First-principles data

WO2 (Pa-3), on the lattice of SnO2
functional: DFT (PBEsol)
compression modulus: 205 GPa

rutile GeO2 (P42/mnm)
functional: DFT (r2SCAN)
compression modulus: 255 GPa
experimental value: bulk modulus = 259 GPa (single crystal, ultrasonics)

RuPdSi2 (P2_1, No. 4)
functional: PET-OMat-S (machine-learned potential)
compression modulus: 196 GPa

cubic SrSnO3 (Pm-3m)
functional: PET-OMAD-S (machine-learned potential)
compression modulus: 153 GPa

marcasite-type RuAs2 (Pnnm)
functional: RPBE
compression modulus: 142 GPa

ZrGeO4 (zirconium germanate) (Pmn2_1, No. 31)
functional: DFT (PBE)
compression modulus: 198 GPa
experimental value: ZrGeO4 (I41/a): bulk modulus = 238 GPa

CoAl3 (P4/mmm, No. 123)
functional: DFT (PBE)
compression modulus: 106 GPa

BaSc4Si3 (P4/mmm, No. 123)
functional: DFT (PBE)
compression modulus: 59 GPa

CuCoPtNi (Pmmm)
functional: PET-OMat-S (machine-learned potential)
compression modulus: 172 GPa

Ir2P (diiridium phosphide) (Fm-3m, No. 225)
functional: MACE-MPA-0 (machine-learned potential)
compression modulus: 284 GPa
experimental value: bulk modulus = 306 GPa (cubic anti-fluorite (CaF2-type), 300 K, synchrotron powder XRD in diamond anvil cell)

Ga4AsSb2P (Pm, No. 6)
functional: DFT (PBE)
compression modulus: 53 GPa

HgZn2Sn3P6 (P-4m2, No. 115)
functional: PET-MAD-S 1.6 (machine-learned potential)
compression modulus: 66 GPa

Cu2GaAlO4 (P-3m1, No. 164)
functional: DFT (r2SCAN)
compression modulus: 181 GPa

PbGe (F-43m, No. 216)
functional: DFT (PBE)
compression modulus: 36 GPa

Zn7S4Se3 (R3m, No. 160)
functional: Stillinger-Weber (force field)
compression modulus: 84 GPa

Sn3PtS8 (R-3m, No. 166)
functional: DFT (PBEsol)
compression modulus: 43 GPa